Ti4C3N (R-3m) was studied in the RPA on the bulk modulus (on r2SCAN's orbitals), where its B0 (RPA) equals 267 GPa.
Within the RPA on the bulk modulus (on r2SCAN's orbitals), Zr4TaN4 (I4/m) is found to have a B0 (RPA) of 249 GPa.
Within the RPA on the bulk modulus (on r2SCAN's orbitals), ordered Hf₀.₇₅Ti₀.₂₅N (No. 166) is found to have a B0 (RPA) of 273 GPa.
OsB (P-6m2) was studied in the RPA on the bulk modulus (on r2SCAN's orbitals), where its B0 (RPA) equals 379 GPa. Measurements on it find a bulk modulus of 431 GPa (powder).
Ga₃N₄Y (No. 8) was studied in the RPA on the bulk modulus (on r2SCAN's orbitals), where its B0 (RPA) equals 156.8 GPa.
AsTe₃ (No. 166) was studied in the RPA on the bulk modulus (on r2SCAN's orbitals), where its B0 (RPA) equals 60.8 GPa.
ZnTa2O6 (Imm2) was studied in the RPA on the bulk modulus (on r2SCAN's orbitals), where its B0 (RPA) equals 193 GPa.
Within the RPA on the bulk modulus (on r2SCAN's orbitals), Y2SeS (R3m) is found to have a B0 (RPA) of 96.5 GPa.
Within the RPA on the bulk modulus (on r2SCAN's orbitals), HfSbTe (No. 71) is found to have a B0 (RPA) of 86.3 GPa.
Within the RPA on the bulk modulus (on r2SCAN's orbitals), Y2NiSn6 (Amm2) is found to have a B0 (RPA) of 74.1 GPa.
Within the RPA on the bulk modulus (on r2SCAN's orbitals), Cu2Ga2Te3Se (C2) is found to have a B0 (RPA) of 58.8 GPa.
TaTc (Pm-3m) was studied in the RPA on the bulk modulus (on r2SCAN's orbitals), where its B0 (RPA) equals 272 GPa.